DFT results

| formula | space group | case | theory | remark | result | experimental value |
|---|---|---|---|---|---|---|
| MgYAu2 | Fm-3m | - | PBEsol | - | density of states within about 0.4 eV of the Fermi energy 0.524 states/eV per atom | - |
| beta-copper(I) iodide | P-3m1, no. 164 | two-dimensional crystal, 3 layers | rVV10 | - | E_vac − E_CBM 3.40 eV | CuI (F-43m): electron affinity = 3 eV |
| MgZn2Se3 | I-4m2 | - | PET-OMat-S (machine-learned potential) | - | E_f -0.88 eV/atom | - |
| orthorhombic La2Ir4RhGe3 | C222, no. 21 | Pt replacing Ir (site 1 of 3), 1 in 12 | PBEsol | doubtful: it relaxed to a cell whose proportions differ from the given one's by over 8% | substitutional energy -0.24 eV | - |
| Sr2TeBr2 | R-3m | - | SevenNet-l3i5+D3(BJ) (machine-learned potential) | - | C44 8.59 GPa; Voigt-Reuss-Hill Poisson ratio ν_VRH 0.288 | - |
| tetragonal V8Ni | I4/mmm, no. 139 | neutral O interstitial, 27-atom cell | r2SCAN-L | - | density of states within about 0.4 eV of the Fermi energy 1.060 states/eV per atom | - |
| tetragonal MgAuCu2 | P4/mmm, no. 123 | neutral Cu vacancy defect, 32-atom cell, from the pure elements | AM05 | doubtful: it includes the strain energy of another functional's geometry | ΔEf 0.89 eV | - |
| rhombohedral Cu3Si2 | R-3m, no. 166 | (10-11) facet, 9.3 Å film | vdW-DF-C09 | - | density of states within about 0.2 eV of the Fermi energy 0.315 states/eV per atom | - |
| V2CuGa | P21/m | - | r²SCAN | - | mean separation ⟨d⟩ between copper and its 14 closest neighbors 2.766 Å | - |
| cubic manganese aluminum (MnAl) | Pm-3m, no. 221 | Hf replacing Mn, 1 in 16 | PBEsol+DMFT | - | maximum PM-phase persistent d-shell moment 2.687 Bohr magnetons; maximum instantaneous local moment of a d shell 3.037 Bohr magnetons | - |
| orthorhombic La3Zn2Sn2 | Immm, no. 71 | - | r2SCAN+SOC | - | density of states within about 0.2 eV of the Fermi energy 0.715 states/eV per atom | - |
| orthorhombic TlHgAsS3 | Cmce, no. 64 | Cd replacing Tl, 25% Cd | PBE0 | - | calculated largest spacing between adjacent energy levels near the Fermi level 0.271 eV; calculated energy separation between the highest filled and lowest empty states 0.000 eV | - |
| orthorhombic InGa4Sb5 | Imm2, no. 44 | - | SevenNet-l3i5 (machine-learned potential) | - | compression modulus 27 GPa | - |
| triclinic Ca2MnN3 | P-1, no. 2 | - | r²SCAN | - | calculated bandgap 0.00 eV | - |
| tetragonal PtAu5Ag4 | P4/mmm, no. 123 | Ni replacing Ag (site 1 of 2), 1 in 16 | r²SCAN | - | density of states within about 0.4 eV of the Fermi energy 0.391 states/eV per atom | - |
| orthorhombic Pd7SnP2 | Fmmm, no. 69 | Au replacing Pd (12-fold site), 1 in 21 | r²SCAN | - | density of states within about 0.4 eV of the Fermi energy 0.431 states/eV per atom | - |
| tetragonal Y4Ag | I4/m, no. 87 | neutral Ag self-interstitial, 25-atom cell, Ag-rich | PBEsol | - | ΔEf 0.82 eV | - |
| tetragonal Zr4NiGe | I422, no. 97 | - | TM | - | density of states within about 0.4 eV of the Fermi energy 1.133 states/eV per atom | - |
| Rb2LiGaF6 | R-3m | Cd substituting for Ga (site 2 of 2), 1 in 4 | PBEsol | - | total spin magnetic moment of the cell 1 Bohr magnetons; maximum local spin moment 0.193 Bohr magnetons | - |
| wurtzite InP | P63mc | Li substituting for In, 1 in 18 | WC | doubtful: it includes the strain energy of another functional's geometry | substitutional energy 1.39 eV | - |
| tetragonal MnFe5Ni4 | P4mm, no. 99 | (110) facet, 5.2 Å film | PBEsol | - | magnetic moment per atom 2.02 μB per atom | - |
| rhombohedral Ir3NiB3 | R-3, no. 148 | neutral Ni-on-Ir antisite defect, 28-atom cell, from the pure elements | LDA | doubtful: it includes the strain energy of another functional's geometry | ΔEf 0.19 eV | - |
| RuCoNi2 | R-3m | (11-20) surface, 7.6 Å film | HSE06 | doubtful | E_vac − EF 4.07 eV | - |
| tetragonal Pt8Au | I4/mmm, no. 139 | Ga replacing Pt (next to 1 Au and 11 Pt), 1 in 24 | r2SCAN+SOC | - | density of states within about 0.4 eV of the Fermi energy 1.136 states/eV per atom | - |
| Ta3W | R-3m | neutral W vacancy, 32-atom cell | r2SCAN+SOC | - | density of states within about 0.4 eV of the Fermi energy 1.042 states/eV per atom | - |
| cubic ZrAuZn2 | Fm-3m, no. 225 | (110) facet, 4.5 Å film | HSE06 | - | calculated bandgap 0.00 eV | - |
| tetragonal LaPtBN | P4/nmm, no. 129 | (100) facet, 7.6 Å film | r2SCAN+SOC | doubtful: it includes the strain energy of another functional's geometry | surface energy σ 1.68 J/m2 | - |
| In4Al3N7 | I-4m2 | - | r²SCAN | - | unit-cell parameter a 3.324 Å; lattice parameter c 33.34 Å | - |
| Ta5W4Pt | P4/mmm | (110) surface, 6.9 Å film | EAM (force field) | - | surface energy σ 2.16 J/m2 | - |
| tetragonal Ba4SrZn5 | P4/mmm, no. 123 | - | LDA | - | volume per atom 29.1 A^3/atom | - |
| tetragonal Ti3Ru | P4/mmm, no. 123 | (110) facet, 6.4 Å film | r2SCAN+SOC | - | E_vac − EF 4.27 eV | - |
| chalcopyrite zinc germanium arsenide | - | Sn replacing Ge, 1 in 8 | r²SCAN | - | calculated largest spacing between adjacent energy levels near the Fermi level 0.540 eV; calculated energy separation between the highest filled and lowest empty states 0.540 eV | undoped ZnGeAs2 (I-42d): band gap = 1.15 eV |